Computed values

| Compound | Space group | System | experimental value | Functional | Remark | Result |
|---|---|---|---|---|---|---|
| 2H-CuInO2 | - | (0001)-plane biaxial strain: -3.6%, cell clamped out of plane | - | GW (G0W0@PBE) | - | theoretical band gap 1.76 eV |
| ordered Cd0.5Zn0.5Te | R3m | biaxial ε_∥ = -0.75%, (0001) plane | - | LDA | without LO-TO splitting | top optical phonon 183 cm-1 |
| In2Ga | P-62m | - | - | r²SCAN+rVV10 | - | theoretical band gap 0.00 eV |
| thortveitite-type Y2Si2O7 | - | biaxial ε_∥ = -2%, (100) plane | - | r²SCAN | - | longest distance from O to its first shell of neighbours 1.639 Å; strain normal to the (100) plane 1.652 % |
| TiNiSi2 | P4/mmm | uniaxial ε_[001] = +3%, ε_⊥ = 0 | - | PBEsol | - | density of states within about 0.2 eV of the Fermi level 0.501 states/eV per atom; energy relative to the unstrained cell 9.196 meV/atom; uniaxial stress, positive in tension 7.887 GPa |
| InAl2PAs2 | I-4m2 | at 1 GPa | - | PW91 | - | mean electron mass 0.10 m_e |
| Mo2RuCoSi2 | Pmmm | - | - | PBE | - | longest distance from Si to its first shell of neighbours 3.031 Å |
| MnAu2 | I4/mmm | biaxial ε_∥ = +1.6%, (001) plane | unstrained MnAu2 (tetragonal, I4/mmm): ordered moment 3.04 μB (for Mn, 290 K) | vdW-DF-cx | - | density of states within about 0.2 eV of the Fermi level 0.319 states/eV per atom; mean Fermi velocity 8.002 10⁵ m/s; spin polarisation near the Fermi level -4.94 %; largest spin moment on one atom 3.859 μB; energy relative to the unstrained cell 4.760 meV/atom; mean in-plane stress, positive in tension 2.880 GPa |
| Ni3Cu2Al5 | P4/mmm | uniaxial ε_[110] = +3%, ε_⊥ = 0 | - | PBE | - | energy relative to the unstrained cell 8.337 meV/atom; uniaxial stress, positive in tension 6.950 GPa |
| Ta2VC3 | Immm | - | - | MACE-MPA-0 (machine-learned potential) | - | energy of formation -0.57 eV/atom |
| YInGaSb3 | C2/m | - | - | PET-OMat-S (machine-learned potential) | - | volume 27.4 Å³/atom |
| TlInN2 | P3m1 | - | - | PBE | - | theoretical band gap 0.00 eV |
| HfZrS2Se2 | P3m1 | +2.4% biaxial strain in the (0001) plane | - | GLLB-SC | - | hole mass (harmonic mean over directions) 0.626 m_e |
| Al5InTe3Se3 | - | sheet, +1% biaxial strain in its plane | - | PBEsol | doubtful | electron affinity 3.74 eV |
| B2 RuAl | Pm-3m | biaxial ε_∥ = +1%, (111) plane | - | rev-vdW-DF2 | without LO-TO splitting | top optical phonon 313 cm-1 |
| ordered AlP0.8As0.2 | I-4 | - | - | GFN1-xTB (tight binding) | - | elastic constant C44 48.39 GPa; Poisson's ratio (Hill average) 0.277; Vickers hardness (empirical estimate) 5.506 GPa; longitudinal speed of sound in a polycrystal 6.763 km/s; transverse speed of sound in a polycrystal 3.755 km/s; elastic Debye temperature 448.3 K |
| WP | F-43m | at 10 GPa | WP (Pnma) at ambient pressure: volume 14.39 Å³/atom (diffraction) | PBE | - | volume 18.7 Å³/atom |
| RuSe2 | P-3m1 | - | RuSe2 (Pa-3): volume 17.41 Å³/atom (diffraction) | LDA | - | volume 18.2 Å³/atom |
| Pt2Ru2GeSi3 | Pm | - | - | revPBE | doubtful | density of states within about 0.2 eV of the Fermi level 0.103 states/eV per atom |
| Hg2NBr | R3m | - | - | PET-OMat-S+D3(BJ) (machine-learned potential) | - | elastic constant C11 60.11 GPa; elastic constant C12 52.81 GPa; elastic constant C13 13.50 GPa; elastic constant C33 56.87 GPa; elastic constant C44 -1.47 GPa |
| Ac2ZnGe | Fm-3m | - | - | PET-OMat-S (machine-learned potential) | - | bulk modulus 44 GPa |
| B3 AlP | - | - | - | PBE+D3(BJ) | - | volume 20.2 Å³/atom |
| HfSi6C7 | R3m | - | - | PBE | - | energy of formation -0.18 eV/atom |
| GaTe | - | isolated sheet | - | r²SCAN | - | mean in-plane Young's modulus of the sheet 64.24 N/m |
| B4N3P | Cm | +1.5% biaxial strain in the (001) plane, other dimensions held | - | HSE06@PBE | - | theoretical band gap 2.48 eV |
| B3 ZnO | - | - | ZnO (P63mc): highest zone-centre phonon 552 cm⁻¹ (the silent B1 mode, at 10 K, by inelastic neutron scattering, on a single crystal) | PBE | without LO-TO splitting | top optical phonon 361 cm-1 |
| InGaO3 | R32 | - | InGaO3 (P63/mmc): volume 11.42 Å³/atom (diffraction) | LDA | - | volume 11.0 Å³/atom |
| CaFe2Te4 | Imma | - | - | PBE | - | energy of formation -0.19 eV/atom |
| ordered Ga0.75Al0.25N | Pm | biaxial ε_∥ = -3%, (001) plane | Ga0.75Al0.25N (alloy, amorphous): optical gap 4.1 eV (film, from transmission cutoff near 300 nm, UV-visible transmission) | GW (G0W0@PBE) | - | theoretical band gap 3.70 eV |
| GaSc3O6 | R3 | - | - | r²SCAN | - | lattice constant a 5.262 Å; lattice constant c 14.06 Å; density 4.439 g/cm³; mean distance to the nearest neighbour 2.016 Å |
| Sc2GeSnO7 | Cm | - | - | LDA | - | theoretical band gap 3.57 eV |
| CoNi3Al8 | P4/mmm | - | - | LDA | - | theoretical band gap 0.00 eV |